First-principles data

Task: estimate the GGA-PBEsol result for the gallium phosphide GaP (R-3m, #166) ((0001)-plane biaxial strain: +2.4%).
Answer: average volume per atom 21 Å3/atom
As measured, unstrained GaP (F-43m) has a volume of 20.24 Å³/atom (diffraction).

Task: estimate the HSE result for ordered Ga0.25Al0.75N (P3m1, #156).
Answer: calculated band gap 4.5 eV
In the lab, Ga0.25Al0.75N (alloy, wurtzite, P63mc) shows a band gap of 5.25 eV (film, 300 K, deep-UV photoluminescence).

Task: estimate the PBE+D3(BJ) result for ZnSCl (P21/m, #11).
Answer: theoretical density 3.909 g/cm³, mean distance to the closest neighbouring atom 2.389 Å, unit-cell parameter a 3.771 Å, length of lattice vector b 4.621 Å, unit-cell edge length c 6.559 Å and β angle of the conventional unit cell 98.94 degrees

Task: estimate the DFT-LDA result for an ultrathin sheet of zirconium sulfide ZrS2.
Answer: mean distance to the closest neighbouring atom 2.535 Å, geometric thickness (center to center of the outermost atoms) 2.888 Å, unit-cell parameter a 3.609 Å and mean Zr-site bond distance (CN = 6) 2.535 Å

Q: What does GGA-PBE give for CoPd intermetallic (R-3m, #166) ((10-10)-plane biaxial strain: -0.75%)?
A: The density of electronic states g(E) within roughly 0.2 eV on either side of the Fermi level is 1.169 states/eV per atom, the average electron speed at the Fermi level is 3.354 10⁵ m/s, the spin polarization around the Fermi energy is -76.51 %, the largest single-site spin moment (m_max) is 1.927 μB, the strain energy per atom is 1.488 meV per atom and the avg. in-plane stress (+ = tension) is -2.417 GPa.
In the lab, unstrained CoPd (alloy, Fm-3m) shows an ordered moment of 2 μB (for Co, neutron diffuse scattering).

Task: estimate the DFT-LDA result for TaMoSeSTe2 (P3m1).
Answer: density of electronic states g(E) within roughly 0.2 eV on either side of the Fermi level 0.576 states/eV per atom

Task: estimate the PBE0@PBE result for an ultrathin sheet of Bi2As4Se6Te3.
Answer: ionization potential (IP) 6.2 eV

Q: What does PET-OMAD-S+D3(BJ) (machine-learned potential) give for the zinc selenide ZnSe (P6222, #180)?
A: The average volume per atom is 19 Å3/atom.
Experimentally, ZnSe (F-43m) has a volume of 22.55 Å³/atom (diffraction).

Q: What does GGA-PBEsol give for BaSrHfZrO6 (F-43m)?
A: The average volume per atom is 14 Å3/atom.

Task: estimate the DFT-LDA result for PbGeO2 (Cm, #8).
Answer: calculated minimum direct band gap 1.625 eV

Q: What does HSE06@PBE give for the lithium lutetium chloride Li2LuCl5 (I4/m, #87) (-1.5% uniaxial strain parallel to [110])?
A: The calculated minimum direct band gap is 6.439 eV.

Task: estimate the PBEsol0 result for ordered Sn0.5Ge0.5S (Pmn21, #31) (shear strain of +3.6% between the [001] and [100] directions).
Answer: calculated band gap 1.8 eV

Q: What does r²SCAN give for Al2B3As5 (R3m, #160)?
A: The theoretical density is 4.445 g/cm³, the mean distance to the closest neighbouring atom is 2.164 Å, the unit-cell parameter a is 3.625 Å, the unit-cell edge length c is 45.41 Å and the average distance from the As site to the atoms in its nearest-neighbour shell is 2.226 Å.

Task: estimate the PBEsol+D3(BJ) result for ordered AlTe0.5Se0.5 (R3m, #160).
Answer: hole effective mass (harmonic mean over directions) 0.271 m_e

Q: What does vdW-DF2 give for SbNbTe4 (P-6m2, #187) (+1.2% uniaxial strain parallel to [1-100])?
A: The density of electronic states g(E) within roughly 0.2 eV on either side of the Fermi level is 0.904 states/eV per atom.

Task: estimate the GGA-PBEsol result for Pt2Al9 intermetallic (P21/c, #14) ((001)-plane biaxial strain: +2.25%).
Answer: calculated band gap 0.0 eV